Simulation summary

Within DFT-HSE06, substitutional Bi on the S site (BiS) (site 1 of 4) in 8H-ZnS (1 in 32) (remark: doubtful) is found to have a calculated widest band gap in the vicinity of the Fermi level of 1.419 eV, a total spin magnetic moment of the cell of 0.000 μ_B and a maximum spin magnetic moment on a single atom of 0.000 μ_B. Measurements on undoped ZnS (8H, P63mc) find a band gap of 3.83 eV. SiTeI (C2/m, no. 12) was studied in r2SCAN+D3(BJ), where its calculated widest band gap in the vicinity of the Fermi level equals 1.439 eV and its calculated gap between the highest occupied and lowest unoccupied levels equals 1.439 eV. ordered In0.375Ga0.625P0.625As0.375 (Pmm2, no. 25) was studied in DFT-HSE06, where its calculated widest band gap in the vicinity of the Fermi level equals 1.359 eV and its calculated gap between the highest occupied and lowest unoccupied levels equals 1.359 eV. Within DFT-HSE06, Bi substituting for Sn in SnGe5Se5Te (P3m1) (1 in 4) is found to have a calculated widest band gap in the vicinity of the Fermi level of 0.355 eV and a calculated gap between the highest occupied and lowest unoccupied levels of 0.000 eV. Within DD-r2SCANH, a neutral Ba vacancy (VBa) in Ba4P2S (I4_1/amd, no. 141) (28-atom cell) (remark: doubtful: the k-mesh, or the interpolation on it, may be too coarse) is found to have a calculated widest band gap in the vicinity of the Fermi level of 0.912 eV and a calculated gap between the highest occupied and lowest unoccupied levels of 0.912 eV. Substitutional N on the O site (NO) (site 3 of 4) in BaGa4O7 (C2/c, no. 15) (1 in 14) was studied in DFT-r2SCAN, where its calculated widest band gap in the vicinity of the Fermi level equals 1.681 eV and its calculated gap between the highest occupied and lowest unoccupied levels equals 1.681 eV. Within HSE12, Al substituting for B in BaB2GeO6 (R-3) (12.5% Al) is found to have a calculated widest band gap in the vicinity of the Fermi level of 6.466 eV and a calculated gap between the highest occupied and lowest unoccupied levels of 6.466 eV. Within DFT-HSE06, LiBr (F-43m, no. 216) is found to have a calculated widest band gap in the vicinity of the Fermi level of 6.167 eV and a calculated gap between the highest occupied and lowest unoccupied levels of 6.167 eV. Experimentally, LiBr (Fm-3m) has a band gap of 7.6 eV. Substitutional C on the O site (CO) in cubic SrTiO3 (Pm-3m, no. 221) (1 in 24) was studied in DFT-HSE06, where its calculated widest band gap in the vicinity of the Fermi level equals 1.500 eV, its calculated gap between the highest occupied and lowest unoccupied levels equals 1.500 eV, its total spin magnetic moment of the cell equals 2 μ_B and its maximum spin magnetic moment on a single atom equals 0.726 μ_B. Measurements on undoped SrTiO3 (Pm-3m) find a band gap of 3.2 eV (powder, photoelectrochemical photocurrent spectrum). Cd2Zn2S3Te (R3m) was studied in DFT-HSE06, where its calculated widest band gap in the vicinity of the Fermi level equals 0.516 eV and its calculated gap between the highest occupied and lowest unoccupied levels equals 0.516 eV. A neutral O vacancy (next to 2 Ti and 1 Zr) in ZrTi2GeO8 (C222) (72-atom cell) was studied in RS-DDH, where its calculated widest band gap in the vicinity of the Fermi level equals 3.126 eV and its calculated gap between the highest occupied and lowest unoccupied levels equals 1.392 eV. Substitutional Te on the I site (TeI) (next to 5 Na and 1 Tl) in Na3TlI4 (Cmmm, no. 65) (25% Te) was studied in TASK, where its calculated widest band gap in the vicinity of the Fermi level equals 3.549 eV and its calculated gap between the highest occupied and lowest unoccupied levels equals 0.000 eV. Within GW (G₀W₀@HSE06), ordered In0.5Al0.5N (Cm, no. 8) is found to have a calculated widest band gap in the vicinity of the Fermi level of 2.808 eV and a calculated gap between the highest occupied and lowest unoccupied levels of 2.808 eV. Experiment gives In0.5Al0.5N (alloy, wurtzite, P63mc) an optical gap of 2.56 eV (film, sputtered on sapphire, degenerate n-type 10^20-10^21 cm-3, Burstein-Moss shifted). NaMgLaWO6 (C2/m, no. 12) was studied in r2SCAN+D3(BJ), where its calculated widest band gap in the vicinity of the Fermi level equals 3.581 eV and its calculated gap between the highest occupied and lowest unoccupied levels equals 3.581 eV. A neutral Se vacancy (VSe) (site 1 of 3) in ZnGaAlSe3Te (P1, no. 1) (35-atom cell) was studied in DFT-HSE06, where its calculated widest band gap in the vicinity of the Fermi level equals 2.486 eV and its calculated gap between the highest occupied and lowest unoccupied levels equals 2.486 eV. Within r2SCAN0, VInF3 (Pm-3m) is found to have a calculated widest band gap in the vicinity of the Fermi level of 3.474 eV, a calculated gap between the highest occupied and lowest unoccupied levels of 3.474 eV and a maximum spin magnetic moment on a single atom of 2.462 μ_B.